DFT results

1. Ti2GaB6 (R-3m): r²SCAN a 5.205 Å, unit-cell parameter c 10.04 Å, density ρ 4.872 g/cc, mean nearest-neighbor separation 1.953 Å
2. Ag2InGaSe2Te2 (C2): HSE06 a 8.886 Å, unit-cell parameter b 11.96 Å, unit-cell parameter c 6.214 Å, density ρ 5.714 g/cc, mean nearest-neighbor separation 2.579 Å, conventional unit-cell parameter β 134.3 deg
3. ordered AlAs₀.₂Sb₀.₈ (R3m), at 3 GPa: HSE06 a 4.228 Å, unit-cell parameter c 51.86 Å, density ρ 4.324 g/cc, mean nearest-neighbor separation 2.566 Å, minimum distance from As to its nearest neighbors 2.438 Å, largest As–ligand distance in the first coordination shell 2.535 Å
4. 4H-SiC, at 2.5 GPa: r²SCAN a 3.066 Å, unit-cell parameter c 10.04 Å, density ρ 3.260 g/cc, mean nearest-neighbor separation 1.877 Å, minimum distance from Si to its nearest neighbors 1.876 Å, largest Si–ligand distance in the first coordination shell 1.887 Å [measured: SiC (4H, P63mc) at ambient pressure: a = 3.073, c = 10.115 Å; SiC (mixed 4H and 6H, P63mc) at ambient pressure: density = 3.21 g/cm³ (ceramic, sintered with 1.5 wt% C added, about 0.6 wt% O in powder)]
5. CsK₂PO₄ (I4̄2m), at 5 GPa: r²SCAN a 6.104 Å, unit-cell parameter c 7.311 Å, density ρ 3.731 g/cc, mean nearest-neighbor separation 1.979 Å, mean P-site bond distance (CN = 4) 1.545 Å
6. ordered TiMoS₂.₅Se₁.₅ (P3m1): r²SCAN+D3(BJ) a 3.294 Å, unit-cell parameter c 24.88 Å, density ρ 4.865 g/cc, mean nearest-neighbor separation 2.443 Å, minimum distance from S to its nearest neighbors 2.389 Å, largest S–ligand distance in the first coordination shell 2.432 Å
7. Mg₃N₂ (R3̄c): r²SCAN a 5.378 Å, unit-cell parameter c 14.25 Å, density ρ 2.817 g/cc, mean nearest-neighbor separation 2.086 Å, minimum distance from N to its nearest neighbors 2.086 Å, largest N–ligand distance in the first coordination shell 2.196 Å [measured: Mg3N2 (body-centred cubic, Ia-3): density = 2.71 g/cm³]
8. CsSiS₃ (P1̄), -1.5% uniaxial strain along [100]: r²SCAN a 6.120 Å, unit-cell parameter b 7.040 Å, unit-cell parameter c 7.833 Å, density ρ 3.022 g/cc, mean nearest-neighbor separation 2.419 Å, minimum distance from S to its nearest neighbors 2.143 Å
9. ZnHfN2 (P3m1), at 10 GPa: r²SCAN a 3.194 Å, unit-cell parameter c 5.195 Å, density ρ 9.838 g/cc, mean nearest-neighbor separation 1.995 Å, minimum distance from Zn to its nearest neighbors 1.898 Å, largest Zn–ligand distance in the first coordination shell 2.098 Å
10. AlAs (P4₂/mnm): HSE06 a 6.906 Å, unit-cell parameter c 4.036 Å, density ρ 3.517 g/cc, mean nearest-neighbor separation 2.445 Å [measured: AlAs (F-43m): density = 3.72 g/cm³]
11. SrSb₂SnO₆ (R3), at 4 GPa: r²SCAN a 6.009 Å, unit-cell parameter c 14.31 Å, density ρ 6.078 g/cc, mean nearest-neighbor separation 2.071 Å, mean Sb-site bond distance (CN = 6) 2.372 Å
12. RuCo₂Al₃ (P4/mmm): r²SCAN a 2.887 Å, unit-cell parameter c 8.638 Å, density ρ 6.917 g/cc, mean nearest-neighbor separation 2.487 Å
13. ordered Ga₀.₂₅Al₀.₇₅As₀.₂₅Sb₀.₇₅ (Amm2), at 4 GPa: HSE06 a 4.195 Å, unit-cell parameter b 8.393 Å, unit-cell parameter c 11.85 Å, density ρ 4.706 g/cc, mean nearest-neighbor separation 2.525 Å, minimum distance from Sb to its nearest neighbors 2.577 Å
14. Rb₂Sc₂F₄Br₃Cl (I4mm): r²SCAN a 5.747 Å, unit-cell parameter c 18.00 Å, density ρ 3.418 g/cc, mean nearest-neighbor separation 2.452 Å, minimum distance from Sc to its nearest neighbors 2.031 Å, largest Sc–ligand distance in the first coordination shell 2.034 Å
15. weberite-type La₃TaO₇, +0.5% uniaxial strain along [100]: r²SCAN a 11.26 Å, unit-cell parameter b 7.563 Å, unit-cell parameter c 7.764 Å, density ρ 7.133 g/cc, mean nearest-neighbor separation 2.161 Å, minimum distance from Ta to its nearest neighbors 1.993 Å
16. ordered Al₀.₂₅In₀.₂₅Ga₀.₅As₀.₇₅Sb₀.₂₅ (Amm2): r²SCAN a 4.158 Å, unit-cell parameter b 8.367 Å, unit-cell parameter c 11.84 Å, density ρ 5.063 g/cc, mean nearest-neighbor separation 2.529 Å, minimum distance from In to its nearest neighbors 2.590 Å
17. NiSnSb (Pmn21): r²SCAN a 3.504 Å, unit-cell parameter b 5.469 Å, unit-cell parameter c 6.505 Å, density ρ 7.969 g/cc, mean nearest-neighbor separation 2.550 Å
18. Mg3Nd (Fm-3m): GGA-PBEsol a 7.374 Å, density ρ 3.598 g/cc, mean nearest-neighbor separation 3.193 Å, mean Mg–neighbor distance (8 nearest neighbors) 3.193 Å [measured: a = 7.391 Å (diffraction)]
19. NbMoRu (P4/nmm): r²SCAN a 3.163 Å, unit-cell parameter c 9.525 Å, density ρ 10.11 g/cc, mean nearest-neighbor separation 2.639 Å
20. ordered In₀.₂₅Al₀.₇₅P₀.₂₅Sb₀.₇₅ (Pmm2): r²SCAN a 4.305 Å, unit-cell parameter b 4.305 Å, unit-cell parameter c 12.18 Å, density ρ 4.353 g/cc, mean nearest-neighbor separation 2.603 Å
21. SnTe₃ (P4/mmm): r²SCAN a 4.477 Å, unit-cell parameter c 6.454 Å, density ρ 6.437 g/cc, mean nearest-neighbor separation 3.166 Å
22. CaLa₂Co₂ (P2/m): r²SCAN a 3.895 Å, unit-cell parameter b 3.969 Å, unit-cell parameter c 9.019 Å, density ρ 5.314 g/cc, mean nearest-neighbor separation 2.859 Å, mean Co–neighbor distance (9 nearest neighbors) 2.906 Å
23. Ca2ScWO6 (C2/m): r²SCAN a 9.543 Å, unit-cell parameter b 5.589 Å, unit-cell parameter c 5.564 Å, density ρ 5.540 g/cc, mean nearest-neighbor separation 2.045 Å, conventional unit-cell parameter β 125.1 deg
24. orthorhombic V₂O₅ (Pmmn), +3% biaxial strain in the (100) plane: r²SCAN a 3.475 Å, unit-cell parameter b 11.86 Å, density ρ 3.250 g/cc, mean nearest-neighbor separation 1.684 Å, largest V–ligand distance in the first coordination shell 2.097 Å, out-of-plane strain normal to (100) -1.866 % [measured: V2O5 (Pmmn): a = 11.51, c = 4.37 Å (single crystal, on the paper's own axes); unstrained V2O5 (Pmmn): density = 3.357 g/cm³]